{"compound": "rhombohedral ordered AlP0.6As0.4", "space_group": "R3m, no. 160", "system": "+2% strain applied along the [0001] axis", "method": "MACE-MPA-0 (machine-learned potential)", "remark": "without LO-TO splitting", "maximum zone-center phonon frequency (no LO-TO splitting) [cm⁻¹]": 425}
{"compound": "Hf4VC5", "space_group": "I4/mmm", "method": "MACE-MPA-0 (machine-learned potential)", "remark": "without LO-TO splitting", "maximum zone-center phonon frequency (no LO-TO splitting) [cm⁻¹]": 714}
{"compound": "orthorhombic magnesium germanium nitride", "system": "(001)-plane biaxial strain: -2.25%", "method": "DFT (PBE)", "remark": "without LO-TO splitting", "maximum zone-center phonon frequency (no LO-TO splitting) [cm⁻¹]": 763}
{"compound": "rhombohedral ordered HgS0.5Se0.5", "space_group": "R3m, no. 160", "system": "lattice fixed to that of Cd2SSe", "method": "DFT (PBEsol)", "remark": "without LO-TO splitting", "maximum zone-center phonon frequency (no LO-TO splitting) [cm⁻¹]": 254}
{"compound": "monoclinic RhPtAl2", "space_group": "C2/m, no. 12", "method": "PET-OMat-S (machine-learned potential)", "remark": "without LO-TO splitting", "maximum zone-center phonon frequency (no LO-TO splitting) [cm⁻¹]": 320}
{"compound": "rock-salt CaO", "space_group": "Fm-3m", "expt.": "highest zone-centre phonon 311 cm⁻¹", "method": "PBEsol+D4", "remark": "without LO-TO splitting", "maximum zone-center phonon frequency (no LO-TO splitting) [cm⁻¹]": 280}
{"compound": "InBr", "space_group": "Cmcm", "system": "on the lattice of InI", "method": "MACE-MPA-0 (machine-learned potential)", "remark": "without LO-TO splitting", "maximum zone-center phonon frequency (no LO-TO splitting) [cm⁻¹]": 90}
{"compound": "cubic CsI (cesium iodide)", "space_group": "Fm-3m, no. 225", "system": "(001)-plane biaxial strain: -3%", "expt.": "unstrained CsI (Pm-3m): highest zone-centre phonon 63.7 cm⁻¹ (give or take 1.7)", "method": "PET-MAD-S 1.6 (machine-learned potential)", "remark": "without LO-TO splitting", "maximum zone-center phonon frequency (no LO-TO splitting) [cm⁻¹]": 77}
{"compound": "rhombohedral ZnGeN2 (zinc germanium nitride)", "space_group": "R3m, no. 160", "system": "-2% strain applied along the [0001] axis", "expt.": "unstrained ZnGeN2 (Pna21): highest zone-centre phonon 785.9 cm⁻¹ (single crystal, polarized micro-Raman)", "method": "DFT (PBEsol)", "remark": "without LO-TO splitting", "maximum zone-center phonon frequency (no LO-TO splitting) [cm⁻¹]": 779}
{"compound": "antifluorite K2O", "space_group": "Fm-3m", "system": "+1.6% uniaxial strain along [111]", "method": "DFT (PBEsol)", "remark": "without LO-TO splitting", "maximum zone-center phonon frequency (no LO-TO splitting) [cm⁻¹]": 209}
{"compound": "tetragonal ordered Sn0.25Ge0.75", "space_group": "P-4m2, no. 115", "method": "DFT (PBEsol)", "remark": "without LO-TO splitting", "maximum zone-center phonon frequency (no LO-TO splitting) [cm⁻¹]": 255}
{"compound": "monoclinic TiSe2O6", "space_group": "P21/c, no. 14", "method": "SevenNet-0 (machine-learned potential)", "remark": "without LO-TO splitting", "maximum zone-center phonon frequency (no LO-TO splitting) [cm⁻¹]": 850}